crystal, space group, case, theory, mean atomic volume [Å^3/atom], expt.
Cu2Mg2CO, R3m, -, DFT (PBEsol), 11.8, -
ordered RuGe0.125Si0.875, #146, -, MACE-MPA-0 (machine-learned potential), 13.4, -
Na5LiSe6, #189, external pressure of 1.5 GPa, DFT-LDA, 22.3, -
ZnZr2, #139, -, r2SCAN meta-GGA, 20.4, -
TiMo3N4, P-3m1, -, SevenNet-l3i5 (machine-learned potential), 10.2, -
MgZnGeO4, #24, uniaxially strained by +2.4% along [010], rigid-ion Morse (force field), 12.3, -
TiNbRu2, #123, -, DFT (PBEsol), 14.7, -
cubic perovskite SrNbO3, Pm-3m, +1% biaxial strain in the (001) plane, WC, 13.2, unstrained SrNbO3 (Pnma): volume = 13.07 Å³/atom (diffraction)
MnZrO3, #148, -, rigid-ion Morse (force field), 12.7, -
B1-molybdenum mononitride, -, -, DFT (PBE), 10.2, MoN (P63mc): volume = 10.01 Å³/atom (diffraction)
C1b MnPtSb, -, -, DFT (PBEsol), 19.3, volume = 19.86 Å³/atom (diffraction)
delta-Pd2Al3, #164, biaxially strained by +3% in the (11-20) plane, PET-OMat-S (machine-learned potential), 16.8, -
Cs2LiInCl6, P4/mmm, -, DFT (PBE), 30.6, Cs2LiInCl6 (R-3m): volume = 28.02 Å³/atom (diffraction)
ordered Si0.5Ge0.125Sn0.375, #160, biaxially strained by -1.6% in the (0001) plane, DFT (PBE), 25.9, -
CrMoN2, #25, biaxially strained by -0.5% in the (001) plane, DFT (PBE), 9.1, -
TaNbN2, P-6m2, -, optB88-vdW, 11.0, -